Within DFT-PBEsol, Ba2LaTaO6 (barium lanthanum tantalum oxide) in R-3 is found to have a calculated band gap of 3.6 eV.
Within PET-OMAD-S (machine-learned potential), GeSnSbCl in Amm2 is found to have a shear modulus (Hill average) of 20.54 GPa, a Young's modulus (Hill average) of 54.66 GPa, a Poisson's ratio (Hill average) of 0.331, a longitudinal speed of sound in a polycrystal of 3.680 km/s, a transverse speed of sound in a polycrystal of 1.851 km/s and an elastic Debye temperature of 213.8 K.
Mg3ZnSn2O8 (magnesium zinc tin oxide) in R-3m was studied in PBEsol+D3(BJ) (remark: doubtful), where its hole mass (harmonic mean over directions) equals 1.849 m_e.
Pb3Al in P-6m2 was studied in DFT-PBE, where its density of states within about 0.2 eV of the Fermi level equals 0.579 states/eV per atom and its mean Fermi velocity equals 9.408 10⁵ m/s.
GeGa2Te4 in I-4m2 was studied in RPBE (remark: doubtful: it includes the strain energy of another functional's geometry), where its formation energy equals 0.0 eV/atom.
Al4Se3S in P3m1 was studied in PBE+D3(BJ), where its hole mass (harmonic mean over directions) equals 0.463 m_e.
Within DFT-PBE, TiSiC2 in P3m1 (P3m1 atomic arrangement with 38% mixed pairs) is found to have a volume of 12 Å³/atom.
A7 Sb (at 4 GPa) was studied in MACE-MPA-0 (machine-learned potential), where its volume equals 29 Å³/atom. In the lab, Sb (R-3m) at ambient pressure shows a volume of 30.14 Å³/atom (diffraction).
BaSrZr2O6 (barium strontium zirconium oxide) in Amm2 was studied in DFT-PBEsol, where its lattice constant a equals 8.318 Å, its lattice constant b equals 5.884 Å, its lattice constant c equals 5.898 Å, its density equals 5.792 g/cm³, its mean distance to the nearest neighbour equals 2.212 Å and its shortest distance from Ba to its first shell of neighbours equals 2.900 Å.
SbBr3 in C2/m (-2.4% uniaxial strain along [100]) was studied in GW (G0W0 from PBEsol), where its calculated band gap equals 3.2 eV.
NbPBr in P-6m2 (at the lattice parameters of NbPCl) was studied in rev-vdW-DF2, where its density of states within about 0.2 eV of the Fermi level equals 0.377 states/eV per atom.
CuTiO2 (copper titanium oxide) in R-3m (+4.5% (0001) biaxial strain, out-of-plane dimension fixed) was studied in PET-OMat-S (machine-learned potential), where its energy relative to the unstrained cell equals 33.53 meV/atom and its mean in-plane stress, positive in tension equals 9.564 GPa.
Within DFT-PBE, cubic perovskite SrNbO3 in Pm-3m (remark: doubtful) is found to have a density of states within about 0.2 eV of the Fermi level of 0.239 states/eV per atom.
Within PET-OMat-S (machine-learned potential), InScN2 (indium scandium nitride) in P3m1 (at the lattice parameters of InAlN2) is found to have a bulk modulus of 229 GPa.
Ba2ZrSnO6 in P4/mmm (+1.2% biaxial strain in the (110) plane) was studied in rigid-ion Morse (force field), where its energy relative to the unstrained cell equals 4.331 meV/atom and its mean in-plane stress, positive in tension equals 3.910 GPa.
Ni3Cu3Sn2 intermetallic in Pm (under uniaxial strain of -2% in the [001] direction) was studied in MACE-MPA-0 (machine-learned potential), where its energy relative to the unstrained cell equals 2.469 meV/atom and its uniaxial stress, positive in tension equals -3.082 GPa.